Task: estimate the MACE-MPA-0 (machine-learned potential) result for PbTlI3 [Cmcm, no. 63].
Answer: volume 43.8 Å³ per atom
As measured, PbTlI3 (Cmcm) has a volume of 40.81 Å³/atom (diffraction).

Task: estimate the PBEsol+D3 result for KAuTeSe2 [C2/c].
Answer: calculated smallest direct gap 0.726 eV

Q: What does rSCAN give for MoZrCN [R3m, no. 160] (at 6 GPa)?
A: The calculated band gap is 0.00 eV.

Task: estimate the optB86b-vdW result for Pd4Ag2ZnCd [P4/mmm].
Answer: volume 15.8 Å³ per atom

Q: What does PET-OMat-S (machine-learned potential) give for Rh2SrSi2 [I4/mmm, no. 139]?
A: The shear modulus (Hill average) is 61.44 GPa, the Young's modulus (Hill average) is 146.6 GPa, the elastic constant C11 is 190.9 GPa, the elastic constant C12 is 69.80 GPa, the elastic constant C13 is 47.09 GPa and the elastic constant C33 is 80.91 GPa.

Task: estimate the PET-OMat-S (machine-learned potential) result for MnFe2Al4 [R-3m] (remark: not the ground state; without LO-TO splitting).
Answer: highest zone-center phonon 377 cm⁻¹

Task: estimate the PET-OMat-S+D3(BJ) (machine-learned potential) result for C2H4O2SSe [Pc] (at 4.5 GPa).
Answer: lowest optical phonon at the zone centre (negative if imaginary) 85.17 cm⁻¹

Task: estimate the DFT-LDA result for Mo2Co2Al [Immm].
Answer: calculated band gap 0.00 eV

Q: What does PET-OMat-S (machine-learned potential) give for Pt2Mg2Si3 [C2/m, no. 12]?
A: The formation energy is -0.53 eV per atom.

Task: estimate the hybrid DFT (HSE06) result for Hg2CdTe3 [I4/mmm].
Answer: volume 28.1 Å³ per atom

Q: What does DFT (PBEsol) give for Zn3NiGd2 [Pmm2, no. 25]?
A: The lattice constant a is 3.471 Å, the lattice constant b is 4.343 Å, the lattice constant c is 7.511 Å, the density is 8.350 g/cm³, the mean distance to the nearest neighbour is 2.636 Å and the shortest distance from Ni to its first shell of neighbours is 2.494 Å.

Task: estimate the hybrid DFT (HSE06) result for Al8Ni2Co [P-1, no. 2].
Answer: calculated band gap 0.00 eV

Task: estimate the DFT (PBEsol) result for CdPb3S3Se [R3m, no. 160].
Answer: calculated band gap 0.45 eV

Task: estimate the DFT (PBEsol) result for Ga3ZnIr4 [P4/mmm, no. 123].
Answer: density of states within about 0.2 eV of the Fermi level 0.174 states/eV per atom

Task: estimate the PET-MAD-S 1.6 (machine-learned potential) result for CdTlZr4C2 [P-6m2, no. 187].
Answer: elastic constant C44 31.86 GPa, Poisson's ratio (Hill average) 0.273, longitudinal speed of sound in a polycrystal 4.652 km/s, transverse speed of sound in a polycrystal 2.599 km/s and elastic Debye temperature 325.7 K

Q: What does DFT (r2SCAN) give for Ag3Sr [R-3m, no. 166]?
A: The calculated band gap is 0.00 eV.

Task: estimate the DFT (PBEsol) result for Li2RaTiSe4 [I-42m].
Answer: formation energy -1.35 eV per atom

Q: What does r²SCAN+D3(BJ) give for Aurivillius-phase Nb2Bi2BaO9?
A: The lattice constant a is 3.936 Å, the lattice constant c is 24.48 Å, the density is 7.751 g/cm³ and the mean distance to the nearest neighbour is 2.110 Å.
Experiment gives it a = 3.941, c = 25.638 Å (tetragonal Aurivillius (n=2), ceramic, 300 K, powder XRD).

Q: What does DFT (r2SCAN) give for GaAgCu4 [Cmmm, no. 65] (on the lattice of Au4AgGa)?
A: The density of states within about 0.2 eV of the Fermi level is 0.337 states/eV per atom.

Q: What does MACE-MPA-0 (machine-learned potential) give for Au2KAsO4 [I222, no. 23] (remark: without LO-TO splitting)?
A: The highest zone-center phonon is 688 cm⁻¹.

Q: What does hybrid DFT (HSE06) give for In2Al6Sb5As3 [P3m1]?
A: The calculated smallest direct gap is 0.344 eV.

Task: estimate the rVV10 result for C20H20F6O4PS12 [P-1, no. 2] (+1.5% uniaxial strain along [010]).
Answer: density of states within about 0.4 eV of the Fermi level 0.068 states/eV per atom

Q: What does hybrid DFT (HSE06) give for ZrCoGa5 [P4/mmm] (on the lattice of LuCoGa5)?
A: The density of states within about 0.2 eV of the Fermi level is 0.281 states/eV per atom.

Q: What does DFT (r2SCAN) give for Al2NiSr [Cmcm, no. 63]?
A: The lattice constant a is 4.103 Å, the lattice constant b is 11.37 Å, the lattice constant c is 7.151 Å, the density is 3.988 g/cm³ and the mean distance to the nearest neighbour is 2.603 Å.